First-principles data

compound & space group & method & remark & cell volume per atom [Å3/atom] & experiment \\
\hline
rhombohedral LaYSc$_2$O$_6$ & R3, #146 & RPBE & - & 15.1 & - \\
Li & Im-3m & PBEsol & - & 20.4 & volume 21.05 Å³/atom (20 K, diffraction) \\
Zn2TeSe & P-4m2 & PBEsol & - & 25.1 & - \\
monoclinic Cr$_5$Te$_3$S$_5$ & Cm, #8 & SevenNet-l3i5 (machine-learned potential) & - & 19.7 & - \\
NaAu3 & Fm-3m & r2SCAN & - & 18.2 & - \\
monoclinic GaAlS$_3$ & Cm, #8 & PET-MAD-S 1.6 (machine-learned potential) & - & 19.1 & - \\
L12 AgPt$_3$ & - & rev-vdW-DF2 & - & 15.8 & volume 14.83 Å³/atom (diffraction) \\
trigonal Cu$_3$ZnPd$_2$ & P$\bar{3}$m1, #164 & PET-MAD-S 1.6 (machine-learned potential) & - & 13.0 & - \\
orthorhombic Y$_2$O$_3$ & Pbcn, #60 & MACE-MPA-0 (machine-learned potential) & - & 14.5 & Y2O3 (Ia-3): volume 14.90 Å³/atom (295 K, diffraction) \\
KH & Fm-3m & optB88-vdW & - & 22.2 & volume 23.15 Å³/atom (diffraction) \\
Ta2O5 & Cm & SevenNet-0+D3(BJ) (machine-learned potential) & - & 13.0 & Ta2O5 (Pmmm): volume 12.73 Å³/atom (diffraction) \\
CdO & Fm-3m & LDA & - & 12.6 & volume 12.95 Å³/atom (diffraction) \\
rock-salt LaTe & Fm-3m & LAK & - & 35.9 & volume 33.32 Å³/atom (diffraction) \\
diamond-cubic Ge & Fd-3m & vdW-DF-cx & - & 22.7 & volume 22.64 Å³/atom (298 K, diffraction) \\
orthorhombic CrCS & Pmn2$_1$, #31 & MACE-MPA-0 (machine-learned potential) & doubtful: it relaxed to a cell whose proportions differ from the given one's by over 8% & 12.0 & - \\
cubic PdSe$_2$ & Pa$\bar{3}$, #205 & SevenNet-l3i5 (machine-learned potential) & - & 20.5 & PdSe2 (Pbca): volume 21.20 Å³/atom (diffraction) \\